Within PBEsol, IrNi (Pmmn, #59) (on the lattice of IrRh) is found to have an electron-phonon coupling strength λ of 0.350 and a conduction-electron mean free path at room temperature of 4.179 nm.
NiP2 (Pnnm) was studied in r²SCAN, where its electron-phonon coupling strength λ equals 0.118 and its conduction-electron mean free path at room temperature equals 26.82 nm.
MgScAuCu (F-43m) (on the lattice of MgScIrCu) was studied in r²SCAN, where its electron-phonon coupling strength λ equals 0.368 and its conduction-electron mean free path at room temperature equals 7.819 nm.
Within r²SCAN, Ti3Ir2ZnGa2Al (Amm2) is found to have an electron-phonon coupling strength λ of 0.699 and a conduction-electron mean free path at room temperature of 2.410 nm.
Within r²SCAN, LaAl3 (Pmmn) is found to have an electron-phonon coupling strength λ of 0.366 and a conduction-electron mean free path at room temperature of 8.883 nm.
Within PBEsol, HfNbC2 (R-3m, #166) (+1% biaxial strain in the (11-20) plane) is found to have an electron-phonon coupling strength λ of 0.568 and a conduction-electron mean free path at room temperature of 5.559 nm.
PtNiCuAl3 (P3m1, #156) (-1.2% uniaxial strain along [1-100]) was studied in r²SCAN, where its electron-phonon coupling strength λ equals 0.330 and its conduction-electron mean free path at room temperature equals 16.23 nm.
Within r²SCAN, WMoRu3Ir3 (Amm2) is found to have an electron-phonon coupling strength λ of 0.264 and a conduction-electron mean free path at room temperature of 13.26 nm.
nickel monogermanide (P213, #198) was studied in r²SCAN (remark: doubtful), where its electron-phonon coupling strength λ equals 0.194 and its conduction-electron mean free path at room temperature equals 7.431 nm.
Within PBEsol, AgAl5 (Pmmm, #47) is found to have an electron-phonon coupling strength λ of 0.466 and a conduction-electron mean free path at room temperature of 13.82 nm.
Within r²SCAN, ScLaZnIn (F-43m) is found to have an electron-phonon coupling strength λ of 0.448 and a conduction-electron mean free path at room temperature of 3.547 nm.
Within r²SCAN, Ti2PtSi2 (Immm, #71) is found to have an electron-phonon coupling strength λ of 0.396 and a conduction-electron mean free path at room temperature of 4.610 nm.
Within PBEsol, Ni3Sb (Pm-3m, #221) is found to have an electron-phonon coupling strength λ of 0.372 and a conduction-electron mean free path at room temperature of 3.672 nm.
HfNb2Si6 (C222, #21) was studied in r²SCAN, where its electron-phonon coupling strength λ equals 0.257 and its conduction-electron mean free path at room temperature equals 15.54 nm.
Within PBEsol, HfSe (P63/mmc, #194) (remark: doubtful) is found to have an electron-phonon coupling strength λ of 0.253.
Zr2Ir (I4/mmm, #139) was studied in r²SCAN (remark: doubtful), where its electron-phonon coupling strength λ equals 0.591. When Zr2Ir (tetragonal CuAl2 type, I4/mcm) is measured, the electron–phonon coupling constant is 0.83 (by McMillan's formula, specific heat and Tc).
Within r²SCAN, YMg2Si2 (C2/m) is found to have an electron-phonon coupling strength λ of 0.422 and a conduction-electron mean free path at room temperature of 7.801 nm.
Within r²SCAN, TaV5 (Cmmm, #65) (remark: doubtful) is found to have an electron-phonon coupling strength λ of 1.712 and a conduction-electron mean free path at room temperature of 1.156 nm.
Within r²SCAN, Ta3MoSi2 (Fmm2, #42) is found to have an electron-phonon coupling strength λ of 0.617 and a conduction-electron mean free path at room temperature of 2.845 nm.
Within PBEsol, Hf3Sn (Pm-3m, #221) is found to have an electron-phonon coupling strength λ of 0.559 and a conduction-electron mean free path at room temperature of 4.130 nm.
Within r²SCAN, HfPtZn (Cmcm) is found to have an electron-phonon coupling strength λ of 0.606 and a conduction-electron mean free path at room temperature of 6.201 nm.
Within r²SCAN, L12 Pd3Au is found to have an electron-phonon coupling strength λ of 0.274 and a conduction-electron mean free path at room temperature of 16.50 nm.
ZrAuCu2 (Pmm2) was studied in r²SCAN, where its electron-phonon coupling strength λ equals 0.461 and its conduction-electron mean free path at room temperature equals 5.820 nm.
Within PBEsol, LaMg (Imma, #74) is found to have an electron-phonon coupling strength λ of 0.616 and a conduction-electron mean free path at room temperature of 3.437 nm.
Within r²SCAN, Ti3Cu (Pm-3n) is found to have an electron-phonon coupling strength λ of 0.594 and a conduction-electron mean free path at room temperature of 2.494 nm.
MgScCuSn (F-43m, #216) (on the lattice of MgScPdSn) was studied in PBEsol (remark: doubtful: two programs disagree under PBEsol), where its electron-phonon coupling strength λ equals 0.344.
ordered Hf0.5Zr0.5MoSi (Cm, #8) was studied in r²SCAN, where its electron-phonon coupling strength λ equals 0.246 and its conduction-electron mean free path at room temperature equals 6.215 nm.
Nb3Mo3Al2 (Pmm2, #25) was studied in r²SCAN (remark: doubtful), where its electron-phonon coupling strength λ equals 0.893 and its conduction-electron mean free path at room temperature equals 1.467 nm.
SrAu2PdGe (Imm2, #44) was studied in r²SCAN, where its electron-phonon coupling strength λ equals 0.706 and its conduction-electron mean free path at room temperature equals 4.869 nm.
Nb2TaMo (Cmm2, #35) was studied in r²SCAN, where its electron-phonon coupling strength λ equals 0.677 and its conduction-electron mean free path at room temperature equals 4.930 nm.
Within r²SCAN, SrCa3Ag (Pm-3m) is found to have an electron-phonon coupling strength λ of 0.191 and a conduction-electron mean free path at room temperature of 12.15 nm.
Within r²SCAN, TiAg2In (F-43m, #216) (on the lattice of ZrAg2In) is found to have an electron-phonon coupling strength λ of 0.607 and a conduction-electron mean free path at room temperature of 3.255 nm.